Calculations on ZrCo6Ge3Si3 (P-6m2) (+2.4% equibiaxial strain in (0001)) with r²SCAN yield a mean atomic volume of 12.8 Å³ per atom.
Calculations on CaTi2O5 (Pmmn) (under 5 GPa pressure) with PBE yield a mean atomic volume of 12.3 Å³ per atom.
Calculations on Ag3SBr (R3) with HSE06 yield a calculated bandgap of 1.34 eV. In experiments on Ag3SBr (cubic anti-perovskite, Pm-3m), the band gap is 0.97 eV (film, photothermal deflection spectroscopy).
Calculations on SbTe (P63/mmc) with MS2 (remark: doubtful) yield a density of states within about 0.2 eV of the Fermi energy of 0.705 states/eV per atom.
Calculations on CoCu (P-6m2) with MACE-MPA-0 (machine-learned potential) yield a polycrystalline shear modulus in the Voigt-Reuss-Hill approximation of 64.50 GPa, a VRH Young's modulus of 169.5 GPa, a maximum phonon frequency at Γ (simulation cell) of 242.0 cm⁻¹ and a total energy with respect to the P63/mmc-ordered phase of -78.32 meV per atom.
With PBEsol, we obtain for ordered Hf0.25Zr0.75S2 (Amm2) a mean atomic volume of 19.9 Å³ per atom.
Calculations on PaN (P63/mmc) with r²SCAN yield a S-wave velocity of the polycrystalline material of 2.121 km/s and an elastic-constant Debye temperature TD of 286.3 K.
With BLYP+U, we obtain for ReO3-type WO3 (remark: without LO-TO splitting) a highest optical phonon frequency at Γ of 544 cm⁻¹.
With rVV10, we obtain for Pb3Si7 (R3m) a density of states within about 0.2 eV of the Fermi energy of 0.084 states/eV per atom.
Calculations on NbGe (Fm-3m) with PBE yield a mean atomic volume of 18.4 Å³ per atom.
With GFN1-xTB (tight binding), we obtain for ordered Zr0.25Ti0.75O2 (C222) (uniaxial strain ∥ [001]: -1%) (remark: doubtful) a conduction-band effective mass of 1.24 m_e.
Calculations on ZnSiO3 (C2/m) (uniaxial strain ∥ [010]: +2%) with PBE yield a largest Zn–ligand distance in the first coordination shell of 2.032 Å and an average transverse strain of -0.386 %.
Calculations on CaZrMoO6 (P312) with PBEsol yield a mean atomic volume of 13.3 Å³ per atom.
Calculations on ScTa (P-3m1) with PBE yield a density of states within about 0.2 eV of the Fermi energy of 1.246 states/eV per atom and an average band velocity magnitude at EF of 2.168 10⁵ m/s.
With GFN1-xTB (tight binding), we obtain for CoNiSi4 (R-3m) (-1.6% equibiaxial strain in (11-20)) a mean atomic volume of 14.0 Å³ per atom.
Calculations on ScCu2GaO4 (P-3m1) with PBE yield a conduction-band effective mass of 0.47 m_e.